{"compound": "Hf3N6Ti2", "space_group": "No. 12", "method": "DFT (r2SCAN)", "bulk modulus [GPa]": 229}
{"compound": "FeMn2N2", "space_group": "No. 139", "method": "DFT (r2SCAN)", "bulk modulus [GPa]": 147}
{"compound": "Be2ZrTiO6", "space_group": "R-3", "method": "DFT (r2SCAN)", "bulk modulus [GPa]": 223}
{"compound": "Al3CeFeSi", "space_group": "No. 11", "method": "DFT (r2SCAN)", "bulk modulus [GPa]": 83}
{"compound": "N15NaSc3Ti5V6", "space_group": "No. 5", "method": "DFT-PBEsol", "bulk modulus [GPa]": 242}
{"compound": "Re9W3Zr4", "space_group": "No. 221", "method": "DFT (r2SCAN)", "bulk modulus [GPa]": 278}
{"compound": "CoSi", "space_group": "No. 14", "method": "DFT (r2SCAN)", "bulk modulus [GPa]": 243, "experimental value": "CoSi (P213): bulk modulus = 207 GPa"}
{"compound": "O8Os3Ru", "space_group": "No. 71", "method": "DFT (r2SCAN)", "bulk modulus [GPa]": 278}